DFT results

Within r²SCAN, AgFe₂O₄ (space group P-1) is found to have a theoretical density of 5.24 g/cc, an E_hull (compound itself excluded from the hull) of 96 meV per atom and a cohesive energy Ec of 4.53 eV atom⁻¹.
CaZrF6 (space group Cmcm) was studied in HSE, where its E_form equals -3.99 eV atom⁻¹.
KFeCr₂Se₄ (space group R-3m) was studied in r²SCAN, where its theoretical density equals 5.20 g/cc, its E_hull (compound itself excluded from the hull) equals 110 meV per atom, its cohesive energy Ec equals 3.62 eV atom⁻¹ and its total DOS at the Fermi energy equals 0.27 per eV per atom.
Within r²SCAN, simple cubic arsenic is found to have a volume per atom of 19.8 Å^3/atom. Experiment gives As (R-3m) a volume of 21.30 Å³/atom (4 K, diffraction).
AuPb₃ (space group Pm-3m) was studied in r²SCAN, where its E_form equals 0.05 eV atom⁻¹. In experiments on AuPb3 (I-42m), the formation enthalpy is -6.399 kJ/mol, or -0.01658 eV/atom (298 K, drop solution calorimetry in liquid lead).
Within r2SCANh, Cs₂SiS₃ (space group C2/m) is found to have a calculated Eg of 4.07 eV.
Within r²SCAN, CsPdPb (space group F-43m) is found to have a volume per atom of 38.9 Å^3/atom.
Li5CuO3 (space group Cmme) was studied in r²SCAN, where its r2SCAN-calculated ε_inf equals 3.62.
Within r2SCAN+rVV10, KLi₂P (space group R-3m) is found to have an E_form of -0.66 eV atom⁻¹.
BaCd₂CoO₅ (space group I4/mcm) was studied in r²SCAN, where its max. atomic moment equals 2.85 μB, its spontaneous magnetization equals 0.00 T and its min(E_non-FM) − EFM equals -29 meV per magnetic atom.
Ba₂CdWO₆ (space group I4/m) was studied in GGA-PBEsol, where its theoretical density equals 7.72 g/cc.
SrFe₂O₄ (space group R32) was studied in r2SCAN linear response, mean field, where its mean-field T_N from linear-response exchange constants equals 1687 K.
Within r²SCAN, CsLuO₂ (space group R-3m) is found to have a theoretical density of 7.92 g/cc and an E_hull (compound itself excluded from the hull) of -7 meV per atom. As measured, CsLuO2 (phase not stated) has a density of 7.8 g/cm³.
Ni₂FeCl₇ (space group P1) was studied in r2SCAN+rVV10, where its magnetization M equals 0.40 μB per atom.
Within r²SCAN, ScZr₇Co₁₆In₈ (space group Fm-3m) is found to have a max. atomic moment of 1.45 μB, a spontaneous magnetization of 0.00 T, an abs((N_↑ − N_↓)/(N_↑ + N_↓)) at EF of 0.0 % and a min(E_non-FM) − EFM of -131 meV per magnetic atom.
Within GGA-PBE, orthorhombic perovskite TmScO₃ is found to have a theoretical density of 7.13 g/cc and an E_hull (compound itself excluded from the hull) of 49 meV per atom.